Computed values

RbGaAsH in P63mc, hexagonal, keeping the RbAlAsH lattice | PBEsol | bulk modulus: 35 GPa
Ru2N in I41/amd, tetragonal | r2SCAN | formation energy: 0.47 eV/atom
Sc4IrCo3 in P4/mmm, tetragonal | r2SCAN (remark: doubtful: the average over energy may be far from the value at the Fermi level itself, and can even change the other way) | density of states within about 0.2 eV of the Fermi level: 0.376 states/eV per atom
Na2PdS2 in Cmc21, orthorhombic | vdW-DF-C09 | formation energy: -1.05 eV/atom
Pb2CaNSb in P4/mmm | OFR2 | density of states within about 0.2 eV of the Fermi level: 0.377 states/eV per atom
MgSc2GeO6 in P-6m2, hexagonal | r2SCAN | electron effective mass: 0.71 m_e
FeAg8 in I4/mmm | PBEsol | volume: 16.2 Å³/atom
dipalladium silicide in P-62m, hexagonal, under biaxial strain of -2% in the (10-10) plane | rev-vdW-DF2 | density of states within about 0.2 eV of the Fermi level: 0.206 states/eV per atom
Ta2Ag9Ni in P4/mmm, on the lattice of Ta2Pt9Ni | EAM (force field) | elastic constant C11: 210.1 GPa | elastic constant C12: 213.6 GPa | elastic constant C13: 186.1 GPa | elastic constant C33: 213.1 GPa | elastic constant C44: 92.67 GPa
SbPOCl8 in Pnma, orthorhombic, under 0.5 GPa pressure | r2SCAN+D3(BJ) | computed smallest direct gap: 2.358 eV
Al3PAsSb in P3m1, trigonal | PBEsol (remark: doubtful) | mean electronic relative permittivity: 10.18 | long-wavelength refractive index (mean over directions): 3.191
Sc4NiPd2Zn in R-3m, rhombohedral | mBEEF | volume: 17.7 Å³/atom
WTa5Ag2 in P-4m2 | r2SCAN | elastic constant C33: 389.9 GPa | elastic constant C44: 21.88 GPa | Poisson's ratio (Hill average): 0.384 | longitudinal speed of sound in a polycrystal: 4.185 km/s | transverse speed of sound in a polycrystal: 1.815 km/s | elastic Debye temperature: 235.5 K
MgPd3Cu2 in P-3m1, trigonal, biaxially strained by +4.5% in the (10-10) plane, cell otherwise fixed | r2SCAN | mean distance to the nearest neighbour: 2.624 Å | shortest distance from Cu to its first shell of neighbours: 2.614 Å | longest distance from Cu to its first shell of neighbours: 2.814 Å
Heusler Co2MnGa in Fm-3m, cubic | LDA (VWN) | magnetic moment: 1.02 μB/atom [experimental value: saturation moment per atom 1.012 μB (L21 full Heusler (Cu2MnAl type), magnetometry)]
YSiO in R-3m, rhombohedral | PBEsol (remark: doubtful) | electron effective mass: 0.71 m_e